DFT results

With PBE, we obtain for Ta₃W₂C₅ [I4/mmm, No. 139] (external pressure of 6 GPa) a density of states within about 0.2 eV of the Fermi level of 0.340 states/eV per atom.
With r2SCAN, we obtain for FeCoPtNi [Pmm2, No. 25] (+1.6% uniaxial strain parallel to [010]) a net magnetic moment of 1.50 μB per atom. Experiment gives unstrained Fe0.25Co0.25Ni0.25Pt0.25 (alloy, Fm-3m) a saturation moment per atom of 1.464 μB (magnetization isotherm at 50 K).
Calculations on SiSn [C222, No. 21] with LDA yield a volume of 20.6 Å³ per atom.
With PBEsol, we obtain for Nd₂NiO₄ [I4/mmm, No. 139] (under biaxial strain of +2% in the (110) plane) a calculated band gap of 0.00 eV.
With LAK, we obtain for CaCd₂As₂ [P3̄m1, No. 164] a volume of 25.4 Å³ per atom. In the lab, CaCd2As2 (P-3m1) shows a volume of 23.99 Å³/atom (diffraction).
Calculations on α-GeTe [R3m, No. 160] with RPBE yield an elastic constant C33 of 21.93 GPa, an elastic constant C44 of 17.90 GPa, a Poisson's ratio (Hill average) of 0.197, a longitudinal speed of sound in a polycrystal of 2.932 km/s, a transverse speed of sound in a polycrystal of 1.801 km/s and an elastic Debye temperature of 191.7 K. In experiments on GeTe (R3m), the Poisson's ratio is 0.27 (resonant ultrasound spectroscopy at room temperature), the longitudinal speed of sound is 2.98 km/s (polycrystal, 300 K, resonant ultrasound), the transverse speed of sound is 1.8 km/s (polycrystal, resonant ultrasound spectroscopy) and the Debye temperature is 205 K (trigonal, distorted NaCl, calorimetric, 3-D Debye fit to heat capacity, 50 K to room temperature).
Calculations on AlB₅N₆ [Amm2, No. 38] (external pressure of 3 GPa) with LDA (remark: doubtful) yield a hole mass (harmonic mean over directions) of 1.148 m_e.
With LDA, we obtain for Al₂B₃N₂P₃ [Cm, No. 8] (+3% strain along [010], no Poisson relaxation) a density of states within about 0.2 eV of the Fermi level of 0.121 states/eV per atom and a uniaxial stress, positive in tension of 9.215 GPa.